DFT results

DFT-HSE06 predicts that orthorhombic Ta5Cu (Cmmm) has a volume of 17.2 Å³/atom.
r2SCAN+D3(BJ) gives monoclinic Sn2SSe3 (Pm) a lowest optical phonon at the zone centre (negative if imaginary) of 66.15 cm⁻¹.
EV93 predicts that tetragonal KAuC2 (P4_2/mmc) (under biaxial strain of +1.2% in the (001) plane) has a mean electronic relative permittivity of 3.747, a long-wavelength refractive index (mean over directions) of 1.936 and a birefringence (extraordinary less ordinary index) of -0.336.
HISS predicts that orthorhombic LaAlS2 (Pmn2_1) has a volume of 21.7 Å³/atom.
DFT-PBEsol predicts that CdSn4Se5 (I4/m) has a volume of 25.6 Å³/atom.
r2SCAN+rVV10 gives tetragonal Ca5Au2O8 (I4/mmm) an energy of formation of -2.30 eV/atom.
revTPSS predicts that Ni3Sn (P63/mmc) has a density of states within about 0.2 eV of the Fermi level of 0.589 states/eV per atom.
r2SCAN+D3(BJ) predicts that monoclinic Mg2CdI6 (C2/m) has a calculated band gap of 2.92 eV.
SCAN predicts that trigonal KPS2 (P-3m1) has a volume of 21.4 Å³/atom.
rigid-ion Morse (force field) gives rutile SnO2 (P4_2/mnm) (remark: without LO-TO splitting) a top optical phonon of 857 cm-1. When SnO2 (P42/mnm) is measured, the highest zone-centre phonon is 779.5 cm⁻¹ (rutile, powder, 80 K, Raman spectroscopy).
optB88-vdW predicts that tetragonal RbAgMgCl4 (I4mm) (remark: doubtful: it includes the strain energy of another functional's geometry) has an energy of formation of -1.63 eV/atom.
DFT-PBEsol gives Na2BiInSe4 (P2/m) a volume of 25.2 Å³/atom.
DFT-r2SCAN gives trigonal In3NAsSb (P3m1) (ε_[1-100] = -1%, uniaxial) a mean transverse strain of 0.344 %.
PET-MAD-S 1.6 (machine-learned potential) predicts that Li4AuCl3 (Pm-3m) has an energy of formation of -1.54 eV/atom.
HISS+SOC gives CdHg5S2Se4 (P1) a calculated smallest direct gap of 0.535 eV.
DFT-HSE06 predicts that cubic BaO (F-43m) has a calculated band gap of 3.49 eV. Experimentally, BaO (Fm-3m) has a band gap of 4.2 eV (single crystal).